crystal	symmetry	case	method	remark	result	measured
In4SnSe2S6	R3m	Ag in an interstitial position	r²SCAN+rVV10	-	volume that one added Ag atom takes up 18.3 Å³; change of the cell's net moment with one Ag atom added 0.00 μB	-
In2Si4O9	P63/m	-	HSE06	-	calculated band gap 3.27 eV	-
Ag2ZnSiO4	Pc	-	DD-r²SCANH with spin-orbit coupling	-	calculated band gap 3.19 eV	-
ScAuPb	F-43m	(100) surface	r2SCAN	may be polar	surface energy 1.32 J/m2	-
Ba2PbO2(SO4)	Cmc21	-	r2SCAN	-	density 5.22 g/cm³; energy above competing phases 66 meV/atom; cohesive energy 4.93 eV/atom	-
BaCHF2	P-3	-	HSE06	-	calculated band gap 4.94 eV	-
NaZn3GaSe5	P212121	-	r2SCAN	-	net moment 0.00 μB/atom	-
PbSiO4	I41/amd	-	r²SCAN+rVV10	-	volume 11.5 Å³/atom	-
Li2LaCoH8	P-3m1	-	r2SCAN	-	density 3.53 g/cm³; energy above competing phases -13 meV/atom; cohesive energy 3.02 eV/atom	-
TlMoO3 (211)	Pm-3m	-	r²SCAN+rVV10	-	surface energy 0.92 J/m2	-
Hf2V3Re (11-22)	P63/mmc	-	r2SCAN	-	surface energy 2.71 J/m2	-
Sr4Hf3Si(BO3)8 (2-11)	P-1	-	band alignment in G0W0 (on r²SCAN's bands)	about 0.7 eV less on a face of like energy	ionisation energy by G0W0 at the most stable face 9.53 eV; electron affinity by G0W0 at the most stable face 1.19 eV	-
Rh5Cd2SiB2	Pmmm	-	r2SCAN	-	volume 13.3 Å³/atom	-
GaAsS4	I-4	-	r²SCAN+rVV10	-	shear modulus 17 GPa; Young's modulus 41 GPa	-
Sc2MgN (0001)	P63/mmc	-	r2SCAN	-	surface energy 1.07 J/m2	-
Ta	Im-3m	-	r2SCAN	-	volume 18.1 Å³/atom	volume = 18.06 Å³/atom (diffraction)
ZnGaIO6 (110)	P42nm	against: GaN	DD-RSH-CAM, as a correction to r²SCAN+rVV10	-	ionisation energy by DD-RSH-CAM 10.71 eV; electron affinity by DD-RSH-CAM 6.72 eV	-
alpha-lithia	-	-	r2SCAN	-	net moment 0.00 μB/atom	-
CuVMoTeO8	P-1	-	r2SCAN	-	calculated least direct gap 1.01 eV	-
Nb5As6	P63/mmc	(0001) surface	r2SCAN	-	surface energy 0.41 J/m2	-
La2ScGaO6 (100)	P21/c	-	r2SCAN	-	surface energy 1.31 J/m2	-
K4SnSe4 (110)	P-421c	-	r²SCAN+rVV10	-	surface energy 0.28 J/m2	-
AgCu2O4	P21/c	-	r2SCAN	-	volume 11.4 Å³/atom	-
CaMg3Se4	P-3m1	-	r2SCAN	-	energy of formation -1.64 eV/atom	-